Simulation summary

Crystal  Space group  System  Theory  Remark  Volume [Å³ per atom]  experimental value
Ta2CrPd9  P4/mmm  -  PBEsol  -  14.8  -
Hf₂Mn₂Zn  Immm  -  PBEsol  -  15.6  -
TiTaCo₂Al₄  Pmm2  -  r²SCAN  -  14.0  -
Y₂RuNiGe₄  Amm2  -  vdW-DF2  -  20.4  -
RbLiPbF₆  P312  -  r²SCAN  -  17.5  -
MnCo2Ge  Fm-3m  +2% biaxial strain in the (111) plane  HISS  doubtful  14.3  -
BaCaSnBiO₆  F4̄3m  pressurized to 9 GPa  PBEsol  -  14.1  -
Rb₂MgZn₂S₄  C2/m  -  PBEsol  -  22.8  -
LiInGa₄Se₈  P4̄2m  -  PET-OMAD-S (machine-learned potential)  -  24.6  -
InGaSe2  Imma  -  PET-OMat-S (machine-learned potential)  -  24.1  -
Hf₄SnS₇Se₃  P3m1  +2.4% [112̄0] uniaxial strain  rev-vdW-DF2  -  23.4  -
ScCu2Ni2In  P-4m2  -  PET-OMat-S (machine-learned potential)  -  14.2  -
PbS  I4/mmm  -  rev-vdW-DF2  -  28.6  PbS (Fm-3m): volume 26.06 Å³/atom (250 K, diffraction)
BaSe2Mo2O11  Cmc21  +2.25% biaxial strain in the (010) plane  PET-MAD-S 1.6 (machine-learned potential)  -  15.7  -
MgLa₂O₄  Cmce  -  r²SCAN  -  13.7  -
LaBi₂O₄Cl  P4/mmm  (001) plane strained biaxially by +0.5%  PBEsol+D3(BJ)-ATM  -  17.0  -
K₂SnAs₂  Ibam  -  PET-MAD-S 1.6 (machine-learned potential)  -  34.1  -
LuZn₂  P6/mmm  -  r2SCAN+SOC  -  18.5  -
BeZnSi2As4  P1  -  r²SCAN  -  20.2  -
Ba2SrCdTe4  P2/m  -  HSE06  -  38.1  -
LaTlInSbSe₄  P2/m  -  PBEsol  -  29.0  -
MgPbSnTe₃  P3m1  +1.5% [0001] uniaxial strain  PBEsol  -  30.3  -
magnesium orthostannate  C2/m  -  PBEsol  -  11.4  -
palladium disulfide  Pnnm  (100) plane strained biaxially by +1.2%  PBEsol  -  17.4  unstrained PdS2 (Pbca): volume 18.99 Å³/atom (diffraction)